Q: What does rev-vdW-DF2 give for Re2S3Se (P3m1)?
A: The cell volume per atom is 18.1 Å^3/atom.

Task: estimate the SevenNet-0 (machine-learned potential) result for orthorhombic FeMg3Si2O8 (Pmc21).
Answer: cell volume per atom 10.9 Å^3/atom

Measurements on AlCu (C2/m) find a volume of 14.03 Å³/atom (diffraction).
Q: What does SCAN give for cubic intermetallic AlCu (Pm-3m)?
A: The cell volume per atom is 12.6 Å^3/atom.

Task: estimate the GFN1-xTB (tight binding) result for trigonal Ga2InPAs2 (P3m1) (-2.4% [1-100] uniaxial strain).
Answer: cell volume per atom 23.9 Å^3/atom

Experiment gives SnSe (Fm-3m) a volume of 27.27 Å³/atom (diffraction).
Q: What does rev-vdW-DF2 give for rocksalt SnSe (Fm-3m) (remark: doubtful)?
A: The cell volume per atom is 27.3 Å^3/atom.

Q: What does PW91 give for orthorhombic CuSbF4 (Cmmm) (under 6 GPa)?
A: The cell volume per atom is 14.1 Å^3/atom.

Task: estimate the PET-OMAD-S (machine-learned potential) result for trigonal intermetallic ZnAl2 (P-3m1) ((0001) in-plane biaxial strain of -2%).
Answer: cell volume per atom 15.3 Å^3/atom

Task: estimate the Tersoff (force field) result for trigonal GeSi2 (P-3m1).
Answer: cell volume per atom 20.9 Å^3/atom

Q: What does MACE-MPA-0+D3(BJ) (machine-learned potential) give for WMoSe2Te2 (P3m1) (-0.8% uniaxial strain along [1-100])?
A: The cell volume per atom is 22.4 Å^3/atom.

Measurements on Sb2S3 (Pnma) at ambient pressure find a volume of 24.25 Å³/atom (diffraction).
Q: What does PBE+D3(BJ) give for monoclinic Sb2S3 (C2/m) (under 2 GPa)?
A: The cell volume per atom is 22.1 Å^3/atom.

Q: What does MACE-MPA-0+D3(BJ) (machine-learned potential) give for trigonal ordered HfS0.5Se1.5 (P3m1) ((0001) in-plane biaxial strain of -1.5%)?
A: The cell volume per atom is 22.7 Å^3/atom.

Task: estimate the GFN1-xTB (tight binding) result for SnSi2Ge3 (P3m1).
Answer: cell volume per atom 24.7 Å^3/atom